r2SCAN predicts that the (100) facet of CoPtCu2 (I4/mmm, No. 139) (3.6 Å thick) has a surface energy of 1.8 J/m2.

PBEsol predicts that the (11-20) facet of Ti4AuAsN2 (P-6m2, No. 187) (4.6 Å thick) has a computed band gap of 0.0 eV.

PBEsol+D3(BJ) predicts that MgGaAlSeS2Te (P1, No. 1) has a mean atomic volume of 24 Å^3/atom.

PBEsol predicts that a Cd-on-Al substitution (Cd_Al) (next to 8 Al and 4 Ti) in TiTaAl4 (I-4m2, No. 119) (1 out of 16) has a substitution energy of 0.7 eV.

r2SCAN gives the (100) surface of PtPd6Ag2 (C2/m) (4.1 Å film) a surface energy of 1.6 J/m2.

MS-B86bl gives ZrOs3B2 (P6/mmm, No. 191) a density of states N(E) averaged over approximately EF ± 0.4 eV of 0.606 states/eV per atom.

PBEsol gives Ni substituting for Pt (site 2 of 3) in Ca2MgPt4Ge3 (C222) (1 in 12) a substitution energy of 0.4 eV.

r2SCAN gives a neutral H interstitial (H_i) in PtNi3 (Cmmm, No. 65) (Ni-rich limit, 32-atom supercell) an E_f of 0.5 eV.

Hartree-Fock gives layered LiRhO2 (R-3m, No. 166) a computed largest energy gap near the Fermi level of 13.90 eV and a computed gap between the highest occupied and lowest unoccupied levels of 13.90 eV.

PBEsol gives a neutral La vacancy (site 1 of 2) in La6CO5 (C2/m) (36-atom cell, from the pure elements) an E_f of 2.9 eV.

r2SCAN+SOC predicts that the (110) facet of HfNb2CN2 (I4mm, No. 107) (4.4 Å thick) (remark: doubtful) has a WF of 2.7 eV.

optB86b-vdW predicts that ZrSe (Cmcm) has a mean atomic volume of 20 Å^3/atom.

r2SCAN predicts that the (100) surface of CaNiO3 (I4/mcm) (10.1 Å film) (remark: doubtful) has a density of states N(E) averaged over approximately EF ± 0.2 eV of 0.333 states/eV per atom.

HSE06 predicts that NiSe2V2O10 (P-1, No. 2) has a computed largest energy gap near the Fermi level of 2.708 eV, a computed gap between the highest occupied and lowest unoccupied levels of 2.708 eV and a largest local spin magnetic moment μ_spin of 1.719 μB.

r2SCAN predicts that the (100) surface of MgLaRhGe2 (I-4m2) (12.5 Å film) has a surface energy of 1.4 J/m2.

LDA gives Cu substituting for In in In2S3 (R-3c) (1 in 12) a computed gap between the highest occupied and lowest unoccupied levels of 0.000 eV.

r2SCAN+SOC gives the (100) surface of Ag2CuInSe4 (I-42m) (10.7 Å film) a density of states N(E) averaged over approximately EF ± 0.2 eV of 0.497 states/eV per atom.

HSE06 predicts that the (100) facet of ordered Mg0.5Zn0.5O (P-4m2, No. 115) (11.3 Å thick) has a VBM depth below vacuum of 6.5 eV.

SevenNet-l3i5 (machine-learned potential) gives ordered Ga0.75Al0.25P0.25Sb0.75 (P3m1, No. 156) a bulk modulus B of 46 GPa.

rev-vdW-DF2 predicts that a free-standing 2D crystal of CdAlCl4 (P-1, No. 2) (1 monolayer) has an EA of 3.7 eV.

r2SCAN+rVV10 gives MgRh2Ni (I-4m2) a mean atomic volume of 13 Å^3/atom.

HISS gives a P-on-O substitution (P_O) in anatase titanium(IV) oxide (1 out of 20) a computed largest energy gap near the Fermi level of 2.454 eV, a computed gap between the highest occupied and lowest unoccupied levels of 2.454 eV, a total magnetic moment per cell of 1 μB and a largest local spin magnetic moment μ_spin of 0.498 μB. As measured, undoped TiO2 (anatase, I41/amd) has a band gap of 3.14 eV (powder, single-beam photoacoustic spectroscopy).

r2SCAN gives a neutral vacant Zn site (Va_Zn) in YRuZn2 (I4/mmm, No. 139) (calculated in a cell of 32 atoms) an average nearest-neighbor outward relaxation at the defect site of 0.003 Å and a greatest distance moved by any host atom of 0.318 Å.

PBEsol gives a neutral vacant Sc site (Va_Sc) (next to 2 Al, 6 Mg and 6 Sc) in Mg5Sc6Al (Cmmm, No. 65) (36-site supercell, all Δμ = 0 relative to the elemental phases) an E_f of 1.7 eV.

LDA predicts that an Au-on-Ga substitution (Au_Ga) in corundum-type gallium sesquioxide (with 25% gold) has a total magnetic moment per cell of 1.987 μB and a largest local spin magnetic moment μ_spin of 0.854 μB.

optB88-vdW predicts that the (10-11) facet of tungsten dinitride (P6422, No. 181) (11.9 Å thick) (remark: doubtful: it includes the strain energy of another functional's geometry) has a surface energy of 1.7 J/m2.

r2SCAN predicts that a (0001) film of Ir (about 13 Å thick, with Ru for the outermost Ir) has a WF of 5.1 eV.

rev-vdW-DF2 predicts that a Ga-on-Al substitution (Ga_Al) in Cu2Sb-type manganese aluminum germanide (1 out of 8) (remark: doubtful: it includes the strain energy of another functional's geometry) has a substitution energy of 0.3 eV.

PBEsol predicts that F substituting for Si (site 2 of 3) in open-framework Si (Si24) (Cmcm) (1 in 36) has a substitution energy of -1.1 eV.

HSE06 gives the (110) surface of CaLaZn (I4mm) (5.1 Å film) a WF of 3.0 eV.

HSE06 predicts that KLi2VO4 (I-42m, No. 121) has a computed band gap of 5.6 eV.

MS1 predicts that CrIr4 (I4/m, No. 87) has a density of states N(E) averaged over approximately EF ± 0.2 eV of 0.912 states/eV per atom.